Calculated properties

crystal, symmetry, system, theory, remark, result, observed
h-Al2Ti, -, "+2% [010] uniaxial strain, lateral dimensions fixed", LDA, -, D(E) averaged from about 0.2 eV below to about 0.2 eV above EF 0.443 states/eV per atom; energy relative to the unstrained structure 3.915 meV/atom; applied uniaxial stress (σ > 0 for tension) 4.360 GPa, -
magnesium zinc oxide Mg2ZnO3, "P3m1, trigonal", "ordering with P3m1 symmetry, 17% of pairs unlike", HSE06, -, computed Eg 3.51 eV, -
Ca-Mg compound CaMg, "R-3m, rhombohedral", C2/m-ordered, MS2, -, D(E) averaged from about 0.4 eV below to about 0.4 eV above EF 0.889 states/eV per atom, -
Mn-Fe-Ni compound Mn2Fe3Ni7, "Fmmm, orthorhombic", -, PBEsol, -, magnetization M 1.46 Bohr magnetons per atom, -
silver gold nitride AgAu2N, "P4/mmm, tetragonal", -, PBE, -, lowest Γ-point phonon frequency excluding acoustic modes (imaginary reported as negative) -33.31 cm^-1, -
CoCuSnBi, P3m1, on the lattice of AuCuSnBi, r²SCAN+rVV10, -, magnetization M 0.34 Bohr magnetons per atom, -
Mg-Co compound MgCo2, "P63/mmc, hexagonal", ferromagnetic order, WC, doubtful: it includes the strain energy of another functional's geometry, formation enthalpy 0.00 eV/atom, -
SeTeW, "P-6m2, hexagonal", "(0001) biaxial strain, ε∥ = +3%, ε⊥ = 0", vdW-DF-cx, -, computed Eg (direct) 0.308 eV, -
ruthenium nickel silicide RuNiSi2, "P21, monoclinic", uniaxial strain ε = +0.8% along [001], PBEsol, -, computed Eg 0.00 eV, -
ReRu, R-3m, -, SevenNet-l3i5 (machine-learned potential), -, formation enthalpy 0.00 eV/atom, -
SSb4Se, "P-3m1, trigonal", -, optB88-vdW, -, atomic volume 28.8 Å³/atom, -
hafnium zirconium selenide HfZrSe4, -, "atomically thin sheet, biaxially strained in plane by +3%", PBE, -, energy relative to the unstrained structure 17.11 meV/atom; mean in-plane stress (σxx + σyy)/2 (negative in compression) 2.103 N/m, -
lead zirconium tin oxide Pb2ZrSnO6, "Fm-3m, cubic", -, PBE, doubtful, hole effective mass (harmonic mean over directions) 0.781 mₑ, -
yttrium scandium gallium nitride YScGaN3, "Imm2, orthorhombic", -, PBEsol, -, hole effective mass (harmonic mean over directions) 0.437 mₑ, -
GaInSSe, -, "atomically thin sheet, biaxially strained in plane by -0.5%", MS2, doubtful, IP 5.89 eV, -
Bi2GeS7Sb2, "P3m1, trigonal", -, LDA, doubtful: it includes the strain energy of another functional's geometry, formation enthalpy -0.40 eV/atom, -
CDP (CsH2PO4), "P21/m, monoclinic", biaxially strained by +0.75% in the (001) plane, revPBE+D3(BJ), -, effective mass of electrons 0.48 mₑ, -
RuAg, Cmmm, at 3 GPa, PBEsol, -, computed Eg 0.00 eV, -
FePtSe2, P-3m1, -, PBE, -, ρ 9.418 g cm⁻³; mean nearest-neighbour (NN) spacing 2.623 Å; cell length a 3.912 Å; c 5.439 Å; average Fe-site bond length (8 nearest neighbors) 2.637 Å, -
rutile cobalt difluoride, -, -, PBEsol, -, largest atomic spin magnetic moment 2.490 μB; Voigt–Reuss–Hill shear modulus 21.96 GPa; E_VRH 62.10 GPa; Hill-averaged Poisson ratio 0.414; polycrystalline P-wave velocity 5.639 km/s; shear sound speed (polycrystalline) 2.163 km/s, "ordered moment 2.57 μB (for Co, at a low temperature), shear modulus 39.22 GPa (rutile, 298 K, Hill average from single-crystal elastic constants, resonance), Poisson's ratio 0.347 (rutile, 298 K, Hill average from single-crystal elastic constants, ultrasonic pulse), longitudinal speed of sound 5.438 km/s (rutile, 298 K, isotropic Hill average from single-crystal elastic constants, resonance), transverse speed of sound 2.922 km/s (rutile, 298 K, isotropic Hill average from single-crystal elastic constants, resonance)"
gallium scandium nitride GaScN2, "P3m1, trigonal", cell parameters taken from GaAlN2, PBE, -, effective mass of electrons 0.28 mₑ, -
LiAg3Cl2Br2, P4mm, -2% uniaxial strain along [100], GFN1-xTB (tight binding), -, energy relative to the unstrained structure 0.515 meV/atom; applied uniaxial stress (σ > 0 for tension) -0.355 GPa, -
Cr-Co-Ga compound Cr2CoGa, "Fm-3m, cubic", pressure: 4.5 GPa, PBE, -, atomic volume 12.6 Å³/atom, -
alpha-trimagnesium diantimonide, -, uniaxial strain ε = +0.8% along [0001], PET-OMat-S (machine-learned potential), -, lowest Γ-point phonon frequency excluding acoustic modes (imaginary reported as negative) 71.09 cm^-1, -